Calculated properties

Compound & Symmetry & System & Method & Remark & Result & experiment \\
\hline
SrHgAsI & R-3m & - & r2SCAN+D3(BJ) & - & density 6.248 g/cm³; mean distance to the nearest neighbour 2.969 Å; lattice constant a 4.541 Å; mean distance from the Hg site to its 4 nearest neighbours 2.768 Å & - \\
SnSi6C & P3m1 & at 15 GPa & PET-MAD-S 1.6 (machine-learned potential) & without LO-TO splitting & top optical phonon 687 cm⁻¹ & - \\
TlPS2Se2 & C2 & - & PET-OMAD-S+D3(BJ) (machine-learned potential) & - & energy of formation -0.17 eV per atom & - \\
Sc2Ni3Pt & R-3m & - & SevenNet-l3i5 (machine-learned potential) & - & volume 14.7 Å³ per atom & - \\
TiCuZnGa & Pmmm & - & r2SCAN+rVV10 & - & energy of formation -0.29 eV per atom & - \\
ZrAuIn & F-43m & - & WC & - & energy of formation -0.56 eV per atom & - \\
Li2MgThTe4 & P2/m & - & r²SCAN & - & mean electron mass 0.58 electron masses & - \\
L12 Pt3In & - & uniaxial strain ∥ [111]: +2.25% & rev-vdW-DF2 & - & volume 16.5 Å³ per atom & unstrained Pt3In (Pm-3m): volume 15.86 Å³/atom (diffraction) \\
WMoVCrC2 & P4mm & in the NbMoVCrC2 lattice & optB88-vdW & - & density of states within about 0.2 eV of the Fermi level 0.565 states/eV per atom & - \\
CrNi2 & Cmcm & - & GGA-PBEsol & - & density of states within about 0.2 eV of the Fermi level 0.792 states/eV per atom & - \\
TaTiCN & Pmm2 & - & r2SCAN-L & - & volume 10.8 Å³ per atom & - \\
Ta3W4Ru & Pmm2 & - & WC & - & density of states within about 0.2 eV of the Fermi level 0.743 states/eV per atom & - \\
MgZrIrNi & F-43m & - & r²SCAN & - & density 9.647 g/cm³; mean distance to the nearest neighbour 2.736 Å; lattice constant a 6.319 Å; mean distance from the Ni site to its 8 nearest neighbours 2.736 Å & - \\
SnPbGe3Si3 & Pm & +1% biaxial strain in the (001) plane & OFR2 & - & density of states within about 0.2 eV of the Fermi level 0.046 states/eV per atom & - \\
TaNbCo6 & P4/mmm & - & HSE12s+SOC & - & density of states within about 0.2 eV of the Fermi level 0.298 states/eV per atom & - \\
In3GaS2Se4 & Cm & - & GGA-PBEsol & - & energy of formation -0.50 eV per atom & - \\